Computed values

Sr2Nb2O7 (Cmc21) was studied in HISS, where its theoretical direct band gap equals 5.028 eV. Experimentally, Sr2Nb2O7 (Cmc21) has a band gap of 3.9 eV (layered perovskite).
Within HSE12s+SOC, Zr₂Pd₂Ag₂InAl (P-4m2) is found to have a theoretical VBM–CBM gap of 0.00 eV.
Within DFT-PBEsol, TaNi2In (Fm-3m) is found to have a ρ of 12.09 g/cm3, a mean nearest-neighbor separation of 2.641 angstrom, an a of 6.100 angstrom and an average of the 8 shortest interatomic distances from the In site of 2.641 angstrom.
PbS (F-43m) was studied in PET-OMAD-S (machine-learned potential), where its volume per atom equals 34.8 Å³ per atom. Experimentally, PbS (Fm-3m) has a volume of 26.06 Å³/atom (250 K, diffraction).
Within hybrid DFT (HSE06), Zr₂TaNbO₈F₂ (P2) is found to have a volume per atom of 13.2 Å³ per atom.
MgSe (P42/mnm) was studied in DSH, where its theoretical VBM–CBM gap equals 4.43 eV. As measured, MgSe (zincblende, F-43m) has a band gap of 4.0 eV.
Within hybrid DFT (HSE06), magnesium metasilicate (MgSiO₃) (Pm-3m) is found to have a theoretical VBM–CBM gap of 4.37 eV. In the lab, MgSiO3 (enstatite, Pbca) shows a band gap of 8.8 eV (300 K, normal-incidence specular reflectance).
Within PET-OMAD-S (machine-learned potential), Hg₃SeTe₂ (I-4m2) (-2.25% strain applied along the [100] axis) (remark: without LO-TO splitting) is found to have a maximum zone-center phonon frequency (no LO-TO splitting) of 150 cm⁻¹.
Nb2MoCo (P4/mmm) (+1.2% uniaxial strain along [001]) was studied in hybrid DFT (HSE06), where its net magnetic moment μ equals 0.36 μB per atom.
Cs₂SrCd₂S₄ (C2/m) was studied in hybrid DFT (HSE06), where its theoretical VBM–CBM gap equals 2.93 eV.
KTaSe₂ (P-6m2) was studied in TASK (remark: doubtful), where its conduction-band effective mass equals 0.36 m_e.
Within DFT (r2SCAN), AlGaTe₃ (Cc) (ε_biax = +2% in the (100) plane, all other strains zero) is found to have a strain energy of 4.771 meV atom⁻¹ and a mean in-plane stress (negative in compression) of 1.099 GPa.